Computed values

Formula	Symmetry	Case	Method	Remark	Result	measured
trigonal Ba$_{4}$Ir$_{2}$O$_{9}$ (01-12) surface	P-3m1	-	RPBE	-	RPBE-calculated hydrogen adsorption energy ΔE_H* -0.90 eV	-
triclinic Li$_{4}$Cr$_{3}$Ti$_{3}$V$_{2}$O$_{16}$	P1	-	r2SCAN	-	ρ$_{calc}$ 4.00 g/cm3; energy above the lowest-energy combination of other phases 6 meV per atom; cohesive energy per atom 5.82 eV atom⁻¹	-
2H-SiC	-	Cu incorporated on the Si sublattice	the study of a defect (r2SCAN, against HSE06's band edges)	-	defect formation enthalpy at mid-gap E$_{F}$ under the growth conditions most favourable to the defect 4.46 eV	-
BaMn(PO4)F2	P21/c	-	r2SCAN+U	-	net spin moment 0.00 Bohr magnetons per atom	-
orthorhombic CrMnB$_{2}$	Amm2	-	r2SCAN	-	ΔE$_{f}$ -0.43 eV atom⁻¹	-
triclinic NaTc$_{12}$Br$_{25}$	P-1	-	r2SCAN+rVV10	-	net spin moment 0.00 Bohr magnetons per atom	-
hexagonal FeGe	-	-	r2SCAN	-	compression modulus 116 GPa	bulk modulus 135 GPa (hexagonal kagome parent cell, single crystal, high-pressure single-crystal XRD)
orthorhombic SrNb$_{8}$O$_{14}$	Pbam	interstitial S atom	r2SCAN	-	lattice volume expansion due to a single sulfur interstitial 7.9 Å^3; Δμ$_{tot}$ of the cell upon incorporation of a single S atom 2 Bohr magnetons	-
LaAgO3	R-3c	-	r2SCAN+rVV10	-	ρ$_{calc}$ 7.35 g/cm3; energy above the lowest-energy combination of other phases 102 meV per atom; cohesive energy per atom 5.12 eV atom⁻¹; DOS(E$_{F}$) 0.17 per eV per atom	-
monoclinic ordered Mg$_{1.5}$Cd$_{0.5}$Au$_{3}$	P2$_{1}$/m	-	r2SCAN	-	net spin moment 0.00 Bohr magnetons per atom	-
cubic WZn$_{3}$ (310) surface	Pm-3m	-	r2SCAN	-	surface energy σ 2.15 J/m2	-
orthorhombic Ca$_{2}$AlVO$_{5}$	Ima2	-	r2SCAN	-	ΔE$_{f}$ -3.14 eV atom⁻¹	-
orthorhombic PrRhGe	Pnma	-	r2SCAN	-	ΔE$_{f}$ -0.92 eV atom⁻¹	-
monoclinic CdSnSbP	Cc	-	HSE06	-	mean atomic volume 29.8 A^3/atom	-
tetragonal ordered Ge$_{0.5}$Si$_{0.5}$S$_{2}$	I-4	-	HSE06	-	computed smallest direct band-gap energy E$_{g}$,dir 3.78 eV; computed band gap with SOC 3.45 eV	-
MnAl5	R-3c	(11-20) surface	r2SCAN	-	surface energy σ 1.01 J/m2	-
hexagonal RbMo₃S₃	P6₃/m, no. 176	-	r2SCAN	-	mean atomic volume 22.7 A^3/atom	-
tetragonal Pd$_{5}$HgAs (001) surface	P4/mmm	-	RPBE	-	RPBE-calculated hydrogen adsorption energy ΔE_H* -0.35 eV; RPBE-calculated sulfur adsorption energy ΔE_S* -0.938 eV; DFT-RPBE ΔΔE_ads(H − S) 0.59 eV	-
KSmS2	R-3m	-	HSE06	4f levels left out	computed bandgap energy 3.14 eV	-
Fe3Pd13	Amm2	(100) surface	r2SCAN	-	surface energy σ 1.76 J/m2	-
hexagonal Ta$_{16}$C$_{8}$SbAs$_{7}$	P-6m2	-	PBEsol	-	net spin moment 0.00 Bohr magnetons per atom	-
monoclinic (NO$_{2}$)$_{2}$(S$_{3}$O$_{10}$)	Cc	-	evGW0 from r2SCAN	-	lowest direct quasiparticle bandgap at the evGW₀ level 7.73 eV	-
Zn4SeS3	P-43m	-	r2SCAN	-	ρ$_{calc}$ 4.46 g/cm3; energy above the lowest-energy combination of other phases 8 meV per atom; cohesive energy per atom 3.09 eV atom⁻¹	-
orthorhombic BaO$_{3}$	Aea2	-	HSE06	-	n-type Fermi surface complexity factor N$_{v}$*K* from HSE06 0.9; HSE06 conduction-band effective mass in the light-mass direction 1.04 m0; maximum eigenvalue of the electron effective mass tensor at the HSE06 level 1.52 m0; min[E$_{CB2}$(k) − E$_{CB1}$(k)] for k near the CBM (HSE06) 0.32 eV; assured N$_{v}$*K* for electrons (HSE06) 0.9; assured DOS mass m$_{d}$* for electrons from HSE06 1.16 m0	-